With DFT-r2SCAN, we obtain for LaLuO3 (P3m1) an atomic volume of 14 Å³/atom. With PET-OMat-S (machine-learned potential), we obtain for Co2Pd2Mn (R3m) (-1.2% biaxial strain in the (0001) plane) an atomic volume of 13 Å³/atom. Calculations on monoclinic CuCrO2 (cuprous chromite) (C2/m) with SevenNet-l3i5 (machine-learned potential) yield an atomic volume of 11 Å³/atom. In the lab, CuCrO2 (R-3m) shows a volume of 10.91 Å³/atom (diffraction). With MACE-MPA-0+D3(BJ) (machine-learned potential), we obtain for tetragonal LiZnPS4 (lithium zinc thiophosphate) (I-4) (at 0.5 GPa) an atomic volume of 20 Å³/atom. As measured, LiZnPS4 (I-4) at ambient pressure has a volume of 20.96 Å³/atom (diffraction). Calculations on monoclinic SbAlP2 (Cm) with MACE-MPA-0 (machine-learned potential) yield an atomic volume of 24 Å³/atom. With DFT-r2SCAN, we obtain for rhombohedral ordered SnS1.25Se0.75 (R3m) (uniaxial strain ∥ [1-100]: -0.75%) an atomic volume of 25 Å³/atom. Calculations on tetragonal FePt2Ni (P4/mmm) with DFT-PBEsol yield an atomic volume of 13 Å³/atom. Calculations on trigonal AgNi2Al (P3m1) with MACE-MPA-0 (machine-learned potential) yield an atomic volume of 14 Å³/atom. Calculations on rhombohedral Cr3Nb3Si2 (R32) with MACE-MPA-0 (machine-learned potential) yield an atomic volume of 14 Å³/atom. With DFT-PBEsol, we obtain for rhombohedral ordered ZnSe0.5Te0.5 (R3m) an atomic volume of 25 Å³/atom. Calculations on orthorhombic TaTiSi2 (Pmmm) with PET-OMat-S (machine-learned potential) yield an atomic volume of 15 Å³/atom. Calculations on orthorhombic ordered Mg0.4Zn0.6O (Imm2) (biaxial ε_∥ = +0.5%, (001) plane) with rigid-ion Morse (force field) yield an atomic volume of 12 Å³/atom.